Calculated properties

Experiment gives DyVO4 (I41/amd) a volume of 13.42 Å³/atom (diffraction).
Task: estimate the r²SCAN result for dysprosium vanadate [Pbcn, #60].
Answer: volume 12.2 Å³ per atom

Q: What does r²SCAN give for HfMn2C2 [P-42_1m, #113]?
A: The volume is 11.4 Å³ per atom.

Task: estimate the r²SCAN+rVV10 result for Bi2CuAlS5 [Cmc2_1, #36] (without spin polarization).
Answer: volume 22.1 Å³ per atom

Q: What does r²SCAN+rVV10 give for PrScCdH7 [C2/m] (no spin)?
A: The volume is 10.0 Å³ per atom.

Task: estimate the r²SCAN+rVV10 result for NbPdS3 [Pm] (no spin).
Answer: volume 18.8 Å³ per atom

Q: What does r²SCAN+U give for Ru3O8 [P2_1/c, #14]?
A: The volume is 10.8 Å³ per atom.

Q: What does r²SCAN+rVV10 give for Sn3Se5 [P2_1/m, #11]?
A: The volume is 27.0 Å³ per atom.

Q: What does r²SCAN give for YScTi2Fe6Al2 [Pm]?
A: The volume is 15.2 Å³ per atom.

Task: estimate the r²SCAN+rVV10 result for InAlSnO4 [C2/m, #12].
Answer: volume 13.9 Å³ per atom

Q: What does r²SCAN give for Mo3Mn [P4/mmm]?
A: The volume is 15.0 Å³ per atom.

Task: estimate the r²SCAN+rVV10 result for YReNSeF2 [P-1, #2].
Answer: volume 16.3 Å³ per atom

Q: What does r²SCAN give for Cr6Pt [P4/mmm]?
A: The volume is 13.4 Å³ per atom.

In experiments on SnF2 (P212121), the volume is 18.11 Å³/atom (diffraction).
Task: estimate the r²SCAN+rVV10 result for stannous fluoride [Pbcn, #60] (without spin polarization).
Answer: volume 16.4 Å³ per atom

Task: estimate the r²SCAN+rVV10 result for NbSeO4F [Pmm2, #25].
Answer: volume 14.6 Å³ per atom

Task: estimate the r²SCAN result for LaAlZrO5 [P21/c].
Answer: volume 13.7 Å³ per atom

Q: What does r²SCAN give for BaGa3SbO5 [P4_1, #76]?
A: The volume is 23.4 Å³ per atom.